DFT results

crystal  symmetry  measured  method  volume [Å³ per atom]
rhombohedral RbTi₂P₃O₁₂  R-3c  volume = 12.97 Å³/atom (295 K, diffraction)  PBEsol  13.2
Zn2Mo3O8  P63mc  volume = 11.00 Å³/atom (18 K, diffraction)  RPBE  11.6
defect chalcopyrite Ga₂CdS₄  -  volume = 22.37 Å³/atom (diffraction)  revPBE  24.5
delta-TaN  -  TaN (P6/mmm): volume = 11.28 Å³/atom (diffraction)  r2SCAN  10.6
antifluorite Na₂S  -  volume = 23.39 Å³/atom (diffraction)  r2SCAN  23.2
SeCl4  C2/c  volume = 27.18 Å³/atom (diffraction)  r2SCANh  29.0
chalcopyrite GaCuSe₂  I-42d  volume = 21.76 Å³/atom (293 K, diffraction)  HSE06+D3  21.2
cubic IrSb₃  Im-3  volume = 24.76 Å³/atom (diffraction)  r2SCAN-L  25.6
ilmenite BiNaO₃  -  volume = 14.31 Å³/atom (diffraction)  PBE  15.1
half-Heusler CoTiSb  F-43m  -  PBE  17.1
3R-CrCuO₂  -  volume = 10.91 Å³/atom (diffraction)  r2SCAN+D3  10.7
LaRu4P12  Im-3  -  PBEsol  15.2
GdC2  I4/mmm  -  vdW-DF-cx  14.1
hP12-WB2  P63/mmc  volume = 8.91 Å³/atom (diffraction)  B3LYP  9.3
C15 Co₂Sc  -  volume = 13.63 Å³/atom (diffraction)  BEEF-vdW  13.9
orthorhombic perovskite InLaO₃  -  volume = 13.97 Å³/atom (295 K, diffraction)  AM05  13.9
C15 Laves phase Ir₂Ce  -  -  PBE  18.5
perovskite CoHoO₃  -  volume = 10.27 Å³/atom (diffraction)  MS2  10.1
tetragonal Sn₂RbBr₅  I4/mcm  -  revPBE+D3  31.9
orthorhombic CoLuC₂  Amm2  -  optB88-vdW  11.4
perovskite ScSmO₃  -  volume = 12.70 Å³/atom (diffraction)  HSE06+D3  12.3
Tl2Hg3Te4  C2/c  volume = 31.42 Å³/atom (293 K, diffraction)  revPBE+D3  31.0
delta-AlO₂H  Pmn2₁  volume = 7.05 Å³/atom (diffraction)  LAK  7.2
orthorhombic Sn₂ZnNa₂S₆  Fdd2  volume = 25.28 Å³/atom (293 K, diffraction)  PBE+D3  24.8